Computed values

C12H14Cl4N4O2Pt (P-1), at p = 6 GPa
functional: rVV10
volume: 9.1 Å³ per atom
experiment: C12H14Cl4N4O2Pt (P-1) at ambient pressure: volume 11.25 Å³/atom (173 K, diffraction)

Ga5N2PSb2 (R3m)
functional: PET-MAD-S 1.6 (machine-learned potential)
volume: 19.5 Å³ per atom

Rh4MoAl5 (P4/mmm)
functional: PBEsol
volume: 13.5 Å³ per atom

α-SnSe (Pnma)
functional: rev-vdW-DF2
volume: 27.4 Å³ per atom
experiment: SnSe (Fm-3m): volume 27.27 Å³/atom (diffraction)

C10H8N2 (P21/c), at 3 GPa
functional: PET-MAD-S 1.6+D3(BJ) (machine-learned potential)
volume: 8.6 Å³ per atom
experiment: C10H8N2 (P21/c) at ambient pressure: volume 10.67 Å³/atom (100 K, diffraction)

AgAu6Nb (C2/m), uniaxially strained by -3.6% along [001]
functional: PBEsol
volume: 17.0 Å³ per atom

Y3SiN (Cmcm), ε_biax = -1% in the (001) plane
functional: r²SCAN
volume: 20.7 Å³ per atom

Sn3TaS8 (P-3m1), ε_biax = -0.5% in the (0001) plane
functional: r2SCAN+D3(BJ)
volume: 21.9 Å³ per atom

Sb3Ga3N5As (P3m1), ε_biax = +0.5% in the (0001) plane
functional: rev-vdW-DF2
volume: 17.7 Å³ per atom

AsOF (Cc)
functional: HSE06+D3
volume: 17.4 Å³ per atom

Zn2Hg4S3Te3 (P3m1)
functional: PBEsol
volume: 27.7 Å³ per atom

Ni4CuCo3 (Cm), ε_biax = -3% in the (001) plane
functional: PBEsol
volume: 10.1 Å³ per atom

Pb4AuP2 (C2/m)
functional: PBEsol
volume: 26.9 Å³ per atom

Cd3SnSTe3 (P3m1)
functional: PET-OMat-S (machine-learned potential)
volume: 35.2 Å³ per atom

Co2MnCrZr2 (Cmcm), ε_biax = -1.5% in the (100) plane
functional: HSE06
remark: doubtful: it relaxed to a cell whose proportions differ from the given one's by over 8%
volume: 16.3 Å³ per atom

KF2H (R-3m)
functional: PBEsol
volume: 17.0 Å³ per atom
experiment: KF2H (I4/mcm): volume 13.68 Å³/atom (diffraction)

Al2Ga3N2Sb3 (I-4m2)
functional: MACE-MPA-0 (machine-learned potential)
remark: doubtful: it relaxed to a cell whose proportions differ from the given one's by over 8%
volume: 20.0 Å³ per atom

SnMg3Se2Te2 (R3m), ε_biax = -1.2% in the (11-20) plane
functional: PET-MAD-S 1.6 (machine-learned potential)
volume: 24.7 Å³ per atom

Li2Pb2Se3 (C2/m)
functional: LDA
volume: 23.4 Å³ per atom

CuO2 (I4_1/amd)
functional: r2SCAN+D3(BJ)
volume: 10.5 Å³ per atom
experiment: CuO2 (Fmmm): volume 18.93 Å³/atom (diffraction)

Fe3Ti13 (Amm2)
functional: MACE-MPA-0 (machine-learned potential)
volume: 15.4 Å³ per atom

AgCN (R3m), -0.5% biaxial strain in the (11-20) plane
functional: LDA
remark: doubtful: it relaxed to a cell whose proportions differ from the given one's by over 8%
volume: 15.9 Å³ per atom

Sn2TiZrSe2 (P4mm)
functional: N12
volume: 20.4 Å³ per atom

In3Ba (Pm-3m)
functional: PET-MAD-S 1.6 (machine-learned potential)
volume: 31.1 Å³ per atom

PdNiK4S4 (C2/m)
functional: r²SCAN
volume: 23.4 Å³ per atom

Sn2In3Co4Sb (P3m1)
functional: OFR2
volume: 18.1 Å³ per atom

TaSb (P213)
functional: rev-vdW-DF2
volume: 19.9 Å³ per atom

FeTi3Te6 (R-3)
functional: PET-OMat-S (machine-learned potential)
volume: 24.4 Å³ per atom

V2ZrHfC2N2 (C2/m)
functional: PBEsol
remark: doubtful
volume: 10.4 Å³ per atom

Ni2Pt3GeSi4 (Amm2)
functional: r²SCAN
volume: 14.6 Å³ per atom

LaO2 (Fm-3m)
functional: rSCAN
volume: 15.8 Å³ per atom

Ti3ZrB2 (P-1), ε_biax = -1.5% in the (100) plane
functional: r2SCAN+D3(BJ)-ATM
volume: 13.5 Å³ per atom